With DFT (PBE), we obtain for the (001) surface of zabuyelite (Li2CO3) (11.5 Å film) a calculated bandgap energy of 5.01 eV. In the lab, bulk Li2CO3 (C2/c) shows an optical gap of 7.5 eV (roughly, between 7.1 and 7.6 eV by the onset's assumed shape, at 295 K, by reflection electron energy loss spectroscopy).
Calculations on the (110) surface of orthorhombic tridymite (SiO2) in C2221 (13.1 Å film) with HSE06@PBE yield a calculated bandgap energy of 3.59 eV. Experiment gives bulk SiO2 (phase not stated) a band gap of 9.0 eV (300 K).
With HSE06@PBE, we obtain for CdInGaO4 in Imma a calculated bandgap energy of 2.42 eV.
Calculations on the (11-20) surface of WC-type NbN (10.3 Å film) with PW91 yield a calculated bandgap energy of 0.00 eV. Experiment gives bulk NbN (Fm-3m) a band gap of 0 eV (a metal, no gap).
Calculations on a free-standing 2D crystal of PbBrI in R3m (2 layers) with HSE06@PBE yield a calculated bandgap energy of 3.27 eV.
With HSE06+D3(BJ)-ATM, we obtain for Sc2AlIn3N6 in Cm a calculated bandgap energy of 2.29 eV.
Calculations on the (100) surface of ZrGa3 in I4/mmm (5.9 Å film) with DFT (LDA) yield a calculated bandgap energy of 0.00 eV.
With DFT (PBEsol), we obtain for the (010) surface of SrLaPd4As4 in C2/m (6.5 Å film) a calculated bandgap energy of 0.00 eV.
With HSE06@PBE, we obtain for BaSr3Si4N8 in Cm a calculated bandgap energy of 4.00 eV.
With HSE06@PBE, we obtain for the (010) surface of HgP4 in P21/c (15.6 Å film) a calculated bandgap energy of 1.06 eV.
Calculations on the (110) surface of zircon (ZrSiO4) (7.0 Å film) with HSE06@PBE yield a calculated bandgap energy of 6.34 eV. In experiments on bulk ZrSiO4 (body-centred tetragonal, I41/amd), the band gap is 6.5 eV (approximate experimental value).
With DFT (LDA), we obtain for a free-standing 2D crystal of gamma-GaSe in R3m (1 layer) a calculated bandgap energy of 1.90 eV. When GaSe (R3m) is measured, the band gap is 3.0 eV (film, doped, 2 layers, 77 K, Scanning tunnelling spectroscopy).
With rVV10, we obtain for hexagonal FeTe in P63/mmc a calculated bandgap energy of 0.00 eV.
Calculations on the (110) surface of zircon-type HfSiO4 (7.0 Å film) with DFT (PBE) yield a calculated bandgap energy of 4.17 eV. Measurements on bulk HfSiO4 (amorphous) find a band gap of 6.0 eV.
With DFT (PBE), we obtain for the (100) surface of HfZrGe2 in Pmmn (4.0 Å film) a calculated bandgap energy of 0.00 eV.
Calculations on the (11-20) surface of Ge3C in P3m1 (3.6 Å film) with vdW-DF-cx yield a calculated bandgap energy of 0.36 eV.
With DFT (PBE), we obtain for InGa2Al3Sb6 in C2 a calculated bandgap energy of 0.36 eV.
Calculations on the (110) surface of B2 LuAu in Pm-3m (15.0 Å film) with AM05 yield a calculated bandgap energy of 0.00 eV. In experiments on bulk LuAu (CsCl type, Pm-3m), the band gap is 0 eV (a metal, no gap).
With DFT (PBE), we obtain for a free-standing 2D crystal of B3PN2 a calculated bandgap energy of 2.05 eV.
With DFT (PBEsol), we obtain for the (100) surface of FeGa3 in P42/mnm (6.2 Å film) (remark: doubtful) a calculated bandgap energy of 0.00 eV.
With PBEsol0, we obtain for GaAlAsP in P3m1 a calculated bandgap energy of 2.61 eV.
With HSE06@PBE, we obtain for Mg3Cd2BeZn2S8 in Cmm2 a calculated bandgap energy of 3.43 eV.
With hybrid DFT (HSE06), we obtain for SnSiO4 in I-4 a calculated bandgap energy of 4.96 eV.
With DFT (PBE), we obtain for Ga6P2NAs3 in P31m a calculated bandgap energy of 0.00 eV.